monoclinic InCu<sub>3</sub>O<sub>2</sub> (P2, no. 3), (001) plane strained biaxially by +1.2%
functional: PET-MAD-S 1.6 (machine-learned potential)
V/N: 15.3 Å³/atom

trigonal Mo<sub>4</sub>SSe<sub>7</sub> (P3m1, no. 156), (0001) plane strained biaxially by -0.5%
functional: GFN1-xTB (tight binding)
remark: doubtful: it relaxed to a cell whose proportions differ from the given one's by over 8%
V/N: 19.8 Å³/atom

ZrSe2 (P-3m1)
functional: DFT (LDA)
V/N: 23.7 Å³/atom

FeSi-type PtAl
functional: EAM (force field)
V/N: 15.3 Å³/atom

hexagonal SnGe (P6<sub>3</sub>mc, no. 186)
functional: PET-OMAD-S (machine-learned potential)
V/N: 28.5 Å³/atom

BaSrZr2O6 (Amm2), +2.4% biaxial strain in the (001) plane
functional: rigid-ion Morse (force field)
remark: doubtful
V/N: 15.0 Å³/atom

CaTaO3 (Pm-3m)
functional: DFT-PBEsol
V/N: 12.7 Å³/atom

alpha′-CoFe
functional: RPBE
V/N: 11.9 Å³/atom
experiment: volume = 11.66 Å³/atom (diffraction)

monoclinic In<sub>2</sub>GaAlSbAs<sub>3</sub> (Cm, no. 8), -1.5% axial strain in the [100] direction
functional: PET-OMat-S (machine-learned potential)
V/N: 28.0 Å³/atom

fluorite PrO<sub>2</sub> (Fm-3m, no. 225)
functional: DFT-PBEsol
V/N: 12.8 Å³/atom
experiment: volume = 13.08 Å³/atom (diffraction)

TiMoN (I-4m2), +1.6% biaxial strain in the (001) plane
functional: DFT (r2SCAN)
V/N: 12.1 Å³/atom

trigonal ScGe<sub>2</sub>SbTe<sub>5</sub> (P3m1, no. 156)
functional: vdW-DF
V/N: 32.6 Å³/atom

hexagonal Mg<sub>2</sub>AsTe<sub>2</sub> (P6<sub>3</sub>/mmc, no. 194), under 3 GPa
functional: TPSS
V/N: 24.0 Å³/atom

cubic Ta<sub>2</sub>MoOs (Fm-3m, no. 225)
functional: DFT-PBEsol
V/N: 16.0 Å³/atom

rhombohedral V<sub>2</sub>CoNiSi<sub>8</sub> (R3m, no. 160), (0001) plane strained biaxially by +2%
functional: rev-vdW-DF2
V/N: 14.5 Å³/atom

monoclinic Co<sub>3</sub>Sn<sub>3</sub>Si (Cm, no. 8)
functional: DFT (r2SCAN)
V/N: 16.6 Å³/atom

rock salt ZrAs
functional: SevenNet-l3i5 (machine-learned potential)
V/N: 20.6 Å³/atom
experiment: ZrAs (P63/mmc): volume = 20.16 Å³/atom (diffraction)

monoclinic Ti<sub>3</sub>SiO<sub>8</sub> (C2/m, no. 12), (001) plane strained biaxially by +1.6%
functional: GFN1-xTB (tight binding)
V/N: 9.1 Å³/atom

cubic CaCo<sub>3</sub>Sn<sub>4</sub>O<sub>12</sub> (Im-3, no. 204)
functional: PBE+U
V/N: 11.9 Å³/atom

β-GaS
functional: PET-OMat-S+D3(BJ) (machine-learned potential)
V/N: 21.5 Å³/atom
experiment: volume = 21.57 Å³/atom (diffraction)

monoclinic Co<sub>2</sub>InSb (P2<sub>1</sub>, no. 4)
functional: DFT-PBE
V/N: 16.7 Å³/atom

tetragonal YSi<sub>2</sub>NbO<sub>8</sub> (I-4m2, no. 119)
functional: MACE-MPA-0+D3(BJ) (machine-learned potential)
V/N: 11.3 Å³/atom

trigonal Ag<sub>3</sub>In (P-3m1, no. 164), (0001) plane strained biaxially by +1.2%
functional: PET-OMat-S (machine-learned potential)
V/N: 19.8 Å³/atom
experiment: unstrained Ag3In (Pm-3m): volume = 17.79 Å³/atom (diffraction)

SrNdZnTaO6 (F-43m)
functional: DFT-PBE
remark: not the ground state
V/N: 13.0 Å³/atom